| compound | symmetry | case | method | calculated band gap [eV] | expt. |
|---|---|---|---|---|---|
| MoOBr<sub>4</sub> | I4, tetragonal | start: r²SCAN | GW (G0W0@r2SCAN) | 1.49 | - |
| Cr<sub>2</sub>K<sub>2</sub>NF<sub>5</sub> | P4/mmm, tetragonal | - | r2SCAN+U | 1.06 | - |
| Ag<sub>2</sub>K<sub>2</sub>F<sub>9</sub> | C2/m, monoclinic | - | r2SCAN+rVV10 | 0.54 | - |
| TaNiSr<sub>4</sub>O<sub>8</sub> | Cmmm, orthorhombic | - | r2SCAN+U | 0.36 | - |
| TaLaBa<sub>2</sub>O<sub>6</sub> | I4/m, tetragonal | - | r²SCAN | 4.11 | - |
| RbMgAs | P4/nmm | - | HSE06 | 1.78 | - |
| LaOS | I4/mmm | - | PBE | 1.80 | LaOS (Cmce): optical gap = 2.56 eV (the onset of absorption within the sulphur pairs, at an unstated temperature, by diffuse reflectance, on a powder) |
| BiCaCs | P4/nmm, tetragonal | - | HSE06 | 1.55 | - |
| CsKPt2Te4 | Cm | - | r2SCAN+rVV10 | 0.87 | - |
| Tl<sub>2</sub>CN<sub>2</sub> | C2/m, monoclinic | - | r2SCAN+rVV10 | 1.50 | - |
| Sc<sub>2</sub>CuKSe<sub>4</sub> | R3m, rhombohedral | - | HSE06 | 1.44 | - |
| SnRaAg<sub>2</sub>S<sub>4</sub> | I-42m, tetragonal | - | HSE06 | 1.31 | - |